Computed values

| Formula | Space group | Case | Functional | Remark | Magnetization M [μB per atom] | experiment |
|---|---|---|---|---|---|---|
| CaCu5-type LaNi₅ | - | - | optB86b-vdW | - | 0.23 | - |
| half-Heusler MnNiSb | F4̄3m, No. 216 | - | PBE | - | 1.33 | saturation moment per atom 1.3 μB (half-Heusler, approximate value) |
| cubic EuF₂ | - | - | AM05 | - | 2.33 | - |
| hcp Y | P6₃/mmc, No. 194 | - | r²SCAN0 | in its own antiferromagnetic order | 0.00 | - |
| BiMn2O5 | Pbam | - | r²SCAN+D4 | in its own antiferromagnetic order | 0.00 | - |
| GdRh | Pm3̄m, No. 221 | - | vdW-DF2 | - | 3.48 | GdRh (phase not stated): saturation moment per atom 3.3 μB (4.2 K) |
| YFe₃ | R3̄m, No. 166 | - | r2SCAN | - | 1.62 | saturation moment per atom 1.25 μB |
| Cu3Au-type HfRh₃ | - | - | rev-vdW-DF2 | - | 0.00 | - |
| Cr₅B₃ | I4/mcm, No. 140 | - | LAK | in its own antiferromagnetic order | 0.00 | - |
| Heusler Ni₂TiAl | - | - | PBE0 | - | 0.17 | - |
| L21 Ru₂VGe | - | - | RPBE | - | 0.25 | - |
| L12 Ni₃Al | - | - | optB88-vdW | - | 0.18 | saturation moment per atom 0.0575 μB (L12) |
| NaFeO2 | Pna21 | - | revPBE+D3 | in its own antiferromagnetic order | 0.00 | NaFeO2 (R-3m): saturation moment per atom 1.25 μB (in a saturating field, pulsed-field magnetization to 25 T) |
| tolbachite (CuCl₂) | - | - | r²SCAN+rVV10 | in its own antiferromagnetic order | 0.00 | - |
| GdAg2 | I4/mmm | - | BEEF-vdW | in its own antiferromagnetic order | 0.00 | - |
| Tb₃Fe₅O₁₂ garnet | - | - | r²SCAN0 | 4f moments left out | 0.25 | saturation moment per atom 0.91 μB (garnet) |
| D022 VAl3 | I4/mmm | - | MS2 | - | 0.00 | - |
| YbAgGe | P6̄2m, No. 189 | - | r²SCAN+rVV10 | - | 0.15 | - |
| rock-salt TmTe | Fm3̄m, No. 225 | 4f electrons in the valence | PBE+U | - | 0.50 | - |
| natalyite (NaVSi₂O₆) | - | - | rev-vdW-DF2 | - | 0.20 | - |
| Cr3Ir | Pm-3n | - | AM05 | - | 0.00 | - |
| ε-FeSi | P213 | - | BLYP | - | 0.00 | FeSi (phase not stated): saturation moment per atom 0.1 μB (5 K, disordered alloy, per Fe atom, magnetisation measurements) |
| Gd₂CuO₄ | I4/mmm, No. 139 | - | BLYP | in its own antiferromagnetic order | 0.00 | - |
| cubic Laves phase GdIr₂ | - | - | revPBE+D3 | - | 2.34 | saturation moment per atom 2.3 μB (MgCu2 type, 0 K) |
| tetragonal Nb₅Ge₃ | - | - | PBE+D3 | - | 0.00 | - |
| alpha-Li₂IrO₃ | C2/m, No. 12 | - | LAK | in its own antiferromagnetic order | 0.00 | - |
| LuCo₃B₂ | P6/mmm, No. 191 | - | r²SCAN0 | - | 0.15 | - |
| hexagonal Laves phase NbFe₂ | - | - | r²SCAN-L | in its own antiferromagnetic order | 0.00 | - |
| Ni | - | - | PBE | - | 0.64 | saturation moment per atom 0.605 μB (0 K, absolute saturation) |
| C15 YFe2 | Fd-3m | - | r²SCAN0 | - | 1.29 | saturation moment per atom 1 μB (10 K, saturation magnetisation) |
| BaGd₂ZnO₅ | Pnma, No. 62 | - | PBEsol | - | 0.00 | - |
| α-CoI₂ | P3̄m1, No. 164 | - | PBE+U | in its own antiferromagnetic order | 0.00 | - |